Calculated properties

crystal	space group	functional	volume [Å³/atom]	measured
Ca2Pd6Si	R-3m	r²SCAN	17	-
YHf2ZrN5	Cmcm	r²SCAN	13	-
BiMg3I3	I4132	r²SCAN+rVV10	31	-
HgTe2	Pnnm	r²SCAN+rVV10	33	-
MoGa2	Fddd	r²SCAN+rVV10	15	-
La3Sc2AsS6	Cmc21	r²SCAN+rVV10	25	-
K3Zn2TaTe6	I4/mcm	r²SCAN+rVV10	32	-
LiYHf5Zr10O30	P1	r²SCAN	12	-
ZrRhIr2Au2	C2/m	r²SCAN	16	-
Li2VF6	P2/m	r²SCAN	11	-
KNaSr2Ti2Ta2N8	P4mm	r²SCAN	15	-
Fe5O8	C2/m	r²SCAN+U	11	-
orthorhombic BeSiN2	Pna2_1	r²SCANh	8	volume = 8.36 Å³/atom (diffraction)
MgBe7Ge8N16	P1	r²SCANh	9	-
ScHfBi2	P-3m1	r²SCAN+rVV10	27	-
BaCu3Ni4(P2O7)4	P2	r²SCAN+U	11	-
NiGeSi2P4	I-42m	r²SCAN	18	-
NaMn5Ir4As	P4/nmm	r²SCAN	15	-
LaZr2N3	Immm	GGA-PBEsol	14	-
HfTi14Sn4TcO40	P-1	r²SCAN	11	-
Hf2Ge2PS	P4/nmm	r²SCAN	17	-
Sc17Ti4Ta4C21	P-1	r²SCAN	13	-
LiBaP	P4/nmm	HSE	24	-
LaRh2P2	P4/nmm	r²SCAN	17	-